First-principles data

α-KHF2 (I4/mcm), -0.75% uniaxial strain along [110] by LDA => volume per atom 12.2 A^3/atom [experiment: unstrained KHF2 (I4/mcm): volume = 13.68 Å³/atom (diffraction)]
SrGa2 (P6/mmm) by optB88-vdW => volume per atom 26.3 A^3/atom
rhombohedral Cd₃ZnSeTe₃ (R3m, rhombohedral) by PBE => volume per atom 32.9 A^3/atom
B1 zirconium(III) nitride by r2SCAN => volume per atom 12.1 A^3/atom [experiment: volume = 11.99 Å³/atom (diffraction)]
rhombohedral In₃Ga₂PAs₄ (R3m, rhombohedral) by PET-OMat-S (machine-learned potential) => volume per atom 26.7 A^3/atom
trigonal ScCu₂InO₄ (P3̄m1, trigonal) by PET-OMAD-S+D3(BJ) (machine-learned potential) => volume per atom 12.8 A^3/atom
monoclinic MgZn₃O₄ (Cm, monoclinic) by PBE => volume per atom 12.3 A^3/atom
CdCuSSe (P3m1), at 4 GPa by PET-OMAD-S (machine-learned potential) => volume per atom 20.4 A^3/atom